DFT results

| Formula | Symmetry | System | observed | Method | Remark | Result |
|---|---|---|---|---|---|---|
| Ir2RhCo4Ni | P4/mmm | - | - | r²SCAN | doubtful; without LO-TO splitting | highest optical phonon frequency at Γ 255 cm^-1 |
| Cd4SSe3 | Pmm2 | - | - | GGA-PBEsol | - | CBM effective mass 0.06 m_0 |
| PuRuB4 | Cmmm | - | - | r²SCAN | not the ground state | volume per atom 10.3 Å^3/atom |
| V5Mo | P-3m1 | - | - | HSE | doubtful: it relaxed to a cell whose proportions differ from the given one's by over 8% | volume per atom 13.4 Å^3/atom |
| Ba2AuCuP2 | P-6m2 | at a pressure of 6 GPa | - | PBEsol+D3 | - | electronic DOS in a window of about ±0.2 eV centered on the Fermi energy 0.174 states/eV per atom |
| CsSc5S8 | C2/m | - | - | r²SCAN | - | formation energy -2.19 eV per atom |
| In8Al2P8BiSb | Pm | +2% biaxial strain in the (010) plane | - | GGA-PBEsol | - | volume per atom 27.1 Å^3/atom |
| silver hexafluoroantimonate | Fm-3m | - | - | HSE | - | calculated direct gap E_g,dir 3.329 eV |
| VPtS4 | P-3m1 | - | - | rev-vdW-DF2 | - | volume per atom 18.1 Å^3/atom |
| Ce2Co2PbGeH2 | P4mm | - | - | GGA-PBEsol | - | calculated E_g 0.00 eV |
| Rb3NaAu2Bi2 | Pm | - | - | GGA-PBEsol | doubtful | hole effective mass m_h* harmonically averaged over directions 1.212 m_0 |
| NaBrF2 | R-3m | - | - | rMS-RPBEl | - | optical transition energy (median) 8.623 eV |
| MnCo2Fe8 | C2/m | - | - | GGA-PBEsol | - | average distance from the Fe site to its 12 nearest neighbors 2.541 Å |
| CoNi | Pm-3m | - | CoNi (alloy, Fm-3m): saturation moment per atom 1.235 μB (magnetic induction) | PBEsol+SOC | - | total magnetic moment per atom 1.14 μ_B/atom |
| AuPd2NiSn2 | P3m1 | - | - | PET-OMat-S (machine-learned potential) | - | Hill shear modulus 19.73 GPa; E_VRH 56.20 GPa; C11 172.9 GPa; C12 121.0 GPa; C13 93.36 GPa; C33 156.2 GPa |
| Co4Si | I4/m | spins ferromagnetic | - | GGA-PBEsol | - | total magnetic moment per atom 0.81 μ_B/atom |
| PtNi2Ge4 | R-3m | - | - | r2SCAN+rVV10 | - | electronic DOS in a window of about ±0.2 eV centered on the Fermi energy 0.314 states/eV per atom |
| KAlSe2 | I-42d | at a pressure of 2 GPa | - | HSE | - | volume per atom 27.0 Å^3/atom |
| NaGaS2 | I-42d | - | - | PET-OMAD-S (machine-learned potential) | - | formation energy -0.97 eV per atom |
| PdNi7 | P-6m2 | - | - | HSE | doubtful: the cell isn't fully relaxed | volume per atom 12.4 Å^3/atom |
| ludlockite PbFe4As10O22 | - | biaxial ε_∥ = +1%, (001) plane | - | HISS | not the ground state | total magnetic moment per atom 0.54 μ_B/atom |
| Mn2Cu2N | P4/mmm | - | - | MACE-MPA-0 (machine-learned potential) | - | C44 78.10 GPa; Voigt-Reuss-Hill Poisson ratio ν_VRH 0.335; isotropic aggregate V_P 5.167 km s⁻¹; v_t (polycrystal) 2.572 km s⁻¹; elastic Debye temperature θ_D 378.2 K |
| ScInGaAlAs4 | Pm | at a pressure of 0.5 GPa | - | GGA-PBEsol | - | CBM effective mass 0.09 m_0 |
| ScZr2NbC4 | P2/m | - | - | HSE | - | calculated E_g 0.00 eV |